Hf3N4 (Fd-3m) by r²SCAN -> calculated E_gap 1.3 eV; vs experiment: Hf3N4 (I-43d): band gap = 2.05 eV (soft X-ray absorption and emission spectroscopy)